1. tetragonal MgLaPd2Al [No. 119]: PET-OMat-S (machine-learned potential) stiffness matrix element C44 16.95 GPa, Poisson's ratio (Voigt–Reuss–Hill average) 0.421, polycrystalline P-wave velocity 3.898 km/s, transverse acoustic velocity vT in polycrystalline form 1.436 km/s, θD from the mean sound velocity 176.1 K
2. K2Ag2ThS4 [C2/m]: DD-r²SCANH calculated electronic band gap 3.06 eV
3. rhombohedral ordered Cd0.4Hg0.6Te [No. 160]: SevenNet-l3i5 (machine-learned potential) lowest optical phonon frequency at Γ (imaginary shown as negative) 16.93 cm-1
4. hexagonal HgZn2S3 [No. 186]: DD-PBE0 calculated electronic band gap 1.78 eV
5. tetragonal La2PdCu [No. 123]: PBEsol lowest optical phonon frequency at Γ (imaginary shown as negative) 49.44 cm-1
6. orthorhombic Ag3Sb [No. 59], under biaxial strain of +2.25% in the (010) plane, other dimensions fixed: PET-OMat-S (machine-learned potential) lowest optical phonon frequency at Γ (imaginary shown as negative) 31.55 cm-1
7. GaPV2O8 [C2/m]: PBEsol heat of formation -1.99 eV per atom
8. Cu2STe [P-4m2]: PET-OMat-S (machine-learned potential) (remark: without LO-TO splitting) highest optical phonon frequency at Γ 311 cm-1
9. monoclinic Ga2S3 (digallium trisulfide) [No. 8]: PBEsol heat of formation -0.69 eV per atom; vs lab value: Ga2S3 (Cc): formation enthalpy -122.8 kcal/mol (298 K)
10. rhombohedral Zr2RuAl3 [No. 166]: LAK heat of formation -0.70 eV per atom
11. cubic Rh3Zn [No. 221]: HSEsol+SOC volume per atom 13.2 Å³/atom
12. cubic ordered LiMg0.5Cd0.5 [No. 225]: PBEsol volume per atom 18.0 Å³/atom
13. rhombohedral Zr2VFe3 [No. 166], external pressure of 16 GPa: MS-PBEl (remark: doubtful) net magnetic moment μ 0.23 μB per atom
14. titanium(IV) oxide-II, biaxially strained by -1.5% in the (001) plane: GFN1-xTB (tight binding) volume per atom 9.0 Å³/atom; vs lab value: unstrained TiO2 (P42/mnm): volume 10.40 Å³/atom (diffraction)
15. tetragonal Cu2Co2PtNi [No. 123]: SevenNet-l3i5 (machine-learned potential) (remark: without LO-TO splitting) highest optical phonon frequency at Γ 305 cm-1
16. Cd5ZnTe4Se2 [Cm]: HSE06 calculated electronic band gap 1.36 eV